DFT results

LDA run on CrSBr [Pmmn], sheet, 1 layer finished: electron affinity = 5.71 eV
PBE+D3(BJ) run on trigonal tungsten sulfoselenide [P3̄m1], ultrathin sheet, 5L finished: mean distance to the nearest neighbour = 2.452 Å, height between the outermost atoms = 28.23 Å, mean spacing of the layers = 6.242 Å
GGA-PBE run on tetragonal ordered Hf₀.₅Zr₀.₅S₂(100) surface [I4̄m2], 5.1 Å thick finished: theoretical smallest direct gap = 1.591 eV
r²SCAN run on LiScO2 [P41212], (001) surface, 8.2 Å film finished: electron affinity = 1.32 eV
GGA-PBE run on tetragonal HfO₆Pb₂Ru [P4/mmm] finished: volume = 13.5 Å³/atom
GGA-PBEsol run on trigonal STeTi [P3m1] (remark: doubtful) finished: density of states within about 0.2 eV of the Fermi level = 0.404 states/eV per atom
GGA-PBE run on rhombohedral GaN₄Sc₂Y [R3m], neutral Sc-on-Y antisite, 32-atom simulation cell finished: mean outward shift of the defect site's first shell of neighbours = -0.073 Å, largest shift of a host atom = 0.091 Å
GGA-PBE run on tetragonal As₃GaIn₂(100) surface [I4̄m2], 8.4 Å thick finished: electron affinity = 3.98 eV
GGA-PBE run on monoclinic ClNOs₂P₂(010) surface [Pc], 16.8 Å thick finished: work function = 5.18 eV
GGA-PBE run on SrMn2As2 [P-3m1], under -1.6% of biaxial strain in the (0001) plane (on the ordered crystal's own axes) finished: lattice constant a = 4.154 Å, lattice constant c = 7.364 Å [experiment: unstrained SrMn2As2 (P-3m1): a = 4.306, c = 7.315 Å (X-ray diffraction)]
r²SCAN run on monoclinic ordered Ge₀.₂₅Si₀.₇₅O₂ [C2], Ga incorporated on the Si sublattice (site 1 of 2), 1 out of 12 finished: substitution energy = 6.23 eV
B3LYP run on 2H-WTe2 [P63/mmc], sheet, 1 layer finished: ionization potential = 5.12 eV